Computed values

Within DFT-r2SCAN, the (103) surface of SrCd2Ge2 (I4/mmm) is found to have a molecular H2 adsorption energy (DFT, r2SCAN) of -0.10 eV.

Within r2SCAN+rVV10, CdBe2Se3 (No. 43) is found to have an energy separation to the next conduction band at the CBM of 0.06 eV, a minimum energy spacing between the highest and second-highest valence bands near the band edge of 0.00 eV, a mh* along the lightest direction of 0.38 mₑ, a hole effective mass in the heaviest direction of 3.14 mₑ, an abs(Ev↑ − Ev↓) of 0.00 eV and an energy separation between the highest and second-highest valence bands at the VBM k-point of 0.05 eV.

CsSb3O8 (C2/c) was studied in DFT-r2SCAN, where its depth of the in-gap state of the self-trapped hole equals 2.36 eV, its energy gain upon hole self-trapping equals 1.00 eV and its depth of the self-trapped hole level on O equals 2.36 eV.

Within r2SCAN+rVV10, Sb(BF4)F4 (No. 14) is found to have a formation energy from the elements of -2.64 eV per atom.

Within DFT-r2SCAN, the ZrNiAs (101) surface (No. 62) (no spin) is found to have an E_vac − EF of 4.30 eV.

xenotime-type LuPO4 was studied in DD-r2SCANH with spin-orbit coupling, where its theoretical VBM–CBM gap equals 9.86 eV. Experimentally, it has an optical gap of 8.6 eV (host exciton creation energy).

Within DFT-r2SCAN, the cubic antiperovskite Ni3CuN (100) surface is found to have a specific surface energy of 1.70 J m⁻².

Within r2SCAN+rVV10, the Ni3B (031) surface (No. 62) (no spin) is found to have a specific surface energy of 2.85 J m⁻².

A neutral Ag-site vacancy (VAg) in Ag2SnTe3 (No. 9) was studied in DFT-r2SCAN, where its vacancy-induced change in total magnetic moment equals 0.00 Bohr magnetons.

Within DFT-r2SCAN, the (101) surface of Nb3B3C (Cmcm) is found to have an E_vac − EF of 4.06 eV.

Ba8Cr7SbF40 (No. 1) was studied in r2SCAN+U, where its formation energy from the elements equals -3.56 eV per atom.

the Hf2Zr2N3 (31-1) surface (No. 12) was studied in DFT-r2SCAN (remark: on (31−1), with the saddle 0.50 eV below the gas), where its dissociative adsorption barrier of gas-phase H2O (r2SCAN) equals 0.00 eV.

monoclinic LaPt2Ge2 (No. 14) was studied in DFT-r2SCAN, where its G-modulus equals 50 GPa and its Young's modulus of elasticity equals 135 GPa.

Cu3Au-type MnPt3 was studied in DFT-r2SCAN, where its max. atomic moment equals 4.06 Bohr magnetons, its μ0M equals 0.89 T, its absolute value of the spin polarization at EF equals 22 % and its lowest energy among non-FM spin configurations, referenced to FM equals 29 meV per magnetic atom. Experimentally, it has an ordered moment of 3.72 μB (for Mn, Mn site, incompletely ordered alloy, polarized neutron diffraction) and a saturation magnetisation of 0.8 T (AuCu3 type, 80 K).

rhombohedral perovskite LaGaO3 was studied in DFT-HSE06, where its theoretical minimum direct band gap equals 5.60 eV and its theoretical electronic band gap Eg with SOC included equals 5.47 eV. In the lab, LaGaO3 (orthorhombic perovskite, Pnma) shows a band gap of 4.4 eV.

Within DFT-r2SCAN, the LiSi (100) surface (No. 88) is found to have an E_vac − EF of 3.61 eV.